Simulation summary

Au$_{5}$Ga (space group R32, No. 155)
functional: DFT-PBEsol
volume: 16.8 Å³ per atom

Ni5Pd (space group P-3m1)
functional: MACE-MPA-0 (machine-learned potential)
volume: 11.8 Å³ per atom

ordered CoGe$_{0.5}$Si$_{0.5}$ (space group P2$_{1}$, No. 4)
functional: PET-OMAD-S (machine-learned potential)
volume: 11.2 Å³ per atom

BiCl$_{6}$Cs$_{2}$In (space group P4/mmm, No. 123)
functional: MACE-MPA-0 (machine-learned potential)
volume: 36.6 Å³ per atom

HfSnS4 (space group Pc)
functional: DFT-PBEsol
volume: 20.3 Å³ per atom

HfO$_{8}$TiZr$_{2}$ (space group P$\bar{4}$m2, No. 115), 16 GPa
functional: DFT-r2SCAN
volume: 10.1 Å³ per atom

zinc-blende CGe (space group F$\bar{4}$3m, No. 216)
functional: rSCAN
volume: 11.9 Å³ per atom

Se$_{4}$SnZr (space group C2/m, No. 12), +1% [001] uniaxial strain
functional: r²SCAN+D3(BJ)
volume: 26.2 Å³ per atom

ordered Sn$_{0.5}$Ge$_{0.5}$ (space group P3m1, No. 156)
functional: DFT-PBE
volume: 30.1 Å³ per atom

Heusler GeLiPd$_{2}$
functional: SevenNet-l3i5 (machine-learned potential)
volume: 14.1 Å³ per atom

alpha-AgGaO$_{2}$ (space group R$\bar{3}$m, No. 166)
functional: optB88-vdW
volume: 12.6 Å³ per atom
measured: AgGaO2 (Pna21): volume = 13.59 Å³/atom (293 K, diffraction)

Pt3Pd (space group Cmmm)
functional: PET-OMAD-S (machine-learned potential)
volume: 14.8 Å³ per atom

MgMnSeTe (space group Pmm2)
functional: DFT-r2SCAN
remark: not the ground state
volume: 29.2 Å³ per atom

ordered AlTe$_{0.5}$S$_{0.5}$ (space group R$\bar{3}$m, No. 166)
functional: DFT-PBEsol
volume: 20.4 Å³ per atom

CuS$_{2}$ (space group Pa$\bar{3}$, No. 205), -2% [111] uniaxial strain
functional: DFT-PBEsol
volume: 15.4 Å³ per atom
measured: unstrained CuS2 (Pa-3): volume = 16.17 Å³/atom (diffraction)

ClCsHK (space group P4mm, No. 99), -1.2% [001] uniaxial strain
functional: SevenNet-l3i5 (machine-learned potential)
volume: 33.8 Å³ per atom

AlBAs2 (space group Cm)
functional: PET-MAD-S 1.6 (machine-learned potential)
volume: 19.4 Å³ per atom

ordered AlP$_{0.5}$Sb$_{0.5}$ (space group P4/mmm, No. 123)
functional: DFT-r2SCAN
volume: 20.0 Å³ per atom

HgMg$_{2}$O$_{4}$Zn (space group P4/mmm, No. 123), biaxially strained by +0.5% in the (100) plane
functional: DFT-r2SCAN
volume: 11.2 Å³ per atom

M'-O$_{4}$TaY
functional: MACE-MPA-0+D3(BJ) (machine-learned potential)
volume: 12.4 Å³ per atom
measured: volume = 12.25 Å³/atom (diffraction)

spinel Co$_{2}$S$_{4}$Zn, biaxially strained by -1.2% in the (110) plane
functional: DFT-PBEsol
volume: 15.0 Å³ per atom

ordered Ge$_{0.25}$Si$_{0.75}$ (space group C2/m, No. 12), -0.75% [100] uniaxial strain
functional: MACE-MPA-0 (machine-learned potential)
volume: 21.0 Å³ per atom

PbZrO3 (space group Cmcm), +1.6% uniaxial strain along [100]
functional: DFT-r2SCAN
volume: 14.3 Å³ per atom
measured: unstrained PbZrO3 (Pbam): volume = 14.27 Å³/atom (100 K, diffraction)

Al$_{2}$O$_{6}$ScY (space group P$\bar{3}$m1, No. 164)
functional: MACE-MPA-0 (machine-learned potential)
volume: 11.3 Å³ per atom

CdO$_{8}$TmV$_{3}$ (space group Cc, No. 9)
functional: PBE+U
volume: 12.6 Å³ per atom

LaGa2 (space group P6/mmm)
functional: DFT-r2SCAN
volume: 24.0 Å³ per atom
measured: volume = 23.79 Å³/atom (diffraction)

Sr2TiHfO6 (space group P4/mmm)
functional: DFT-PBE
volume: 13.2 Å³ per atom

RhBi2 (space group P21/c)
functional: DFT-PBE
volume: 26.1 Å³ per atom
measured: volume = 24.14 Å³/atom (diffraction)

MoTi (space group Cmmm, No. 65)
functional: EAM (force field)
remark: doubtful: it relaxed to a cell whose proportions differ from the given one's by over 8%
volume: 16.5 Å³ per atom

NiPt (space group Pm$\bar{3}$m, No. 221)
functional: SevenNet-l3i5 (machine-learned potential)
volume: 13.4 Å³ per atom

Co$_{4}$Fe$_{2}$SiZn (space group R$\bar{3}$m, No. 166)
functional: PET-OMat-S (machine-learned potential)
volume: 11.3 Å³ per atom

Pb$_{2}$S$_{6}$SnTi (space group Amm2, No. 38), 1 GPa
functional: AM05
volume: 26.8 Å³ per atom